Crystal  Space group  System  Method  Remark  Result  measured
Ga4VO8  C2/m  Co_Ga center (4-fold site), 1 in 8  r2SCAN50  -  theoretical HOMO-LUMO gap 5.531 eV; net μ_spin per cell 4 μ_B; largest local spin magnetic moment μ_spin 2.642 μ_B  -
Ga3NAs2  Pmm2  neutral V_As center (site 1 of 3), 24-atom cell, from the pure elements  HSE06  doubtful: it includes the strain energy of another functional's geometry  formation energy 2.50 eV  -
ScTa2Ru  Immm  -  PET-OMat-S (machine-learned potential)  -  enthalpy of formation -0.24 eV per atom  -
CrFe4Ir  F-43m  -  PBEsol  doubtful  mean density of states in a window of roughly ±0.4 eV centred on EF 0.918 states/eV per atom; spin polarization around the Fermi energy 7.75 %; largest local spin magnetic moment μ_spin 2.003 μ_B  -
Fr5HF4 (001)  I4/m  6.1 Å film  HSE06  -  theoretical band gap Eg 3.21 eV  -
WSe2  -  Ta_W center in a sheet, 1 in 12  HSE06  -  theoretical maximum bandgap in the neighbourhood of the Fermi energy 1.910 eV; theoretical HOMO-LUMO gap 0.000 eV  -
MgCd2ZnTe4  R3m  P substituting for Te (next to 1 Cd and 3 Zn), 1 in 16  PBEsol  -  ΔE_sub 1.48 eV  -
MoTe2  P-6m2  sheet, 4 layers  rVV10  -  cleavage energy 0.33 J/m2  -
Bi2Te2Se (100)  P21/m  12.3 Å film  HSE06  -  theoretical lowest direct bandgap 0.944 eV  bulk Bi2Te2Se (R-3m): band gap 0.29 eV (maximum of Bi2Te3-Bi2Se3 alloy series, near this composition)
Nb2MoRu4Ag  P4/mmm  neutral Ru_Ag center, 32-atom cell  r2SCAN  doubtful: a label or description may not fit the structure that was computed  average outward displacement of the defect's nearest neighbors -0.019 Å  -
CuAu5Ag2In6Sn2  Fmm2  -  SG4  doubtful: it includes the strain energy of another functional's geometry  enthalpy of formation -0.13 eV per atom  -
TiRh4Al5  P4/mmm  (110) surface, 6.3 Å film  HISS  -  mean density of states in a window of roughly ±0.2 eV centred on EF 0.449 states/eV per atom  -
Co2Pd3Si10  Immm  -  PBEsol  -  enthalpy of formation -0.42 eV per atom  -
Mg2Au4CuSn (10-10)  R-3m  5.3 Å film  r2SCAN+SOC  doubtful  mean density of states in a window of roughly ±0.2 eV centred on EF 0.356 states/eV per atom  -
Na2ZnSn2S6  Fdd2  -  HSE06  -  theoretical maximum bandgap in the neighbourhood of the Fermi energy 2.865 eV; theoretical HOMO-LUMO gap 2.865 eV  band gap 2.71 eV (orthorhombic)
SrPdGe3  I4mm  Cu_Pd center, 1 in 5  HSE12s  -  mean density of states in a window of roughly ±0.4 eV centred on EF 0.275 states/eV per atom  -
K3Ag3Sb2  R-3m  -  vdW-DF3-opt2  doubtful  harmonic mean of the directional hole effective masses 0.550 m₀  -
B7N4P3  Cm  -  rVV10  -  bulk modulus B0 88 GPa  -
CsNa5Bi2  P3m1  (11-20) surface, 10.9 Å film  PBEsol  -  surface energy per unit area 0.30 J/m2  -
TiPdNiAl  F-43m  -  vdW-DF-cx  -  theoretical band gap Eg 0.00 eV  -
HfTaZr  P3m1  -  vdW-DF3-opt1  -  theoretical band gap Eg 0.00 eV  -
Ta2Mo3  P4/mmm  (101) surface, 12.5 Å film  optB88-vdW  -  mean density of states in a window of roughly ±0.2 eV centred on EF 0.827 states/eV per atom  -
Ta4Mo3  C2/m  (100) surface, 5.1 Å film  optB86b-vdW  -  E_vac − EF 4.39 eV  -
Fe5Pt4Pd  P4/mmm  -  EAM (force field)  -  c44 88.02 GPa; Poisson's ratio νH in the Hill approximation 0.370; speed of sound (longitudinal, polycrystalline) 4.332 km s⁻¹; polycrystalline transverse sound velocity 1.966 km s⁻¹; Debye temperature derived from elastic moduli 281.2 K  -
cation-ordered rocksalt Li3NbO4  -  Ni_Li center, 1 in 12  HSE06  doubtful  theoretical maximum bandgap in the neighbourhood of the Fermi energy 1.830 eV  -
Ti2Co2Pd  P4/mbm  -  PBEsol  -  bulk modulus B0 194 GPa  -
Au3Ag3In2  P3m1  neutral Ag_In center (next to 3 Ag and 6 In), 32-atom cell  TM  -  mean density of states in a window of roughly ±0.4 eV centred on EF 0.313 states/eV per atom  -
ZnAl2Se4  I-42m  (101) surface, 14.6 Å film  vdW-DF2  -  E_vac − E_CBM 4.36 eV  -
Cs2SnBr4I2  I4/mmm  neutral Sn vacancy, 36-atom cell, from the pure elements  PET-OMAD-S (machine-learned potential)  -  formation energy 3.24 eV  -
Nb2SnPb3  Fdd2  -  PET-MAD-S 1.6 (machine-learned potential)  -  Voigt–Reuss–Hill shear modulus 45.97 GPa; polycrystalline Young's modulus (Hill) 116.8 GPa; maximum zone-centre phonon frequency ω_max of the modelled cell 212.4 1/cm; alloy formation enthalpy from the Fddd parent compounds NbSn2 and NbPb2 2.282 meV atom⁻¹; Poisson's ratio νH in the Hill approximation 0.270; speed of sound (longitudinal, polycrystalline) 3.681 km s⁻¹  -
Ba2BiTaO6  R-3  Nb_Ba center, 1 in 6  HLE17  -  theoretical maximum bandgap in the neighbourhood of the Fermi energy 1.398 eV; theoretical HOMO-LUMO gap 0.488 eV  Ba2BiTaO6 (R-3): band gap 3.2 eV (film, 40 nm, optical absorption)
monoclinic wolframite ScNbO4 (010)  -  11.3 Å film  r2SCAN  -  E_vac − E_CBM 3.25 eV  -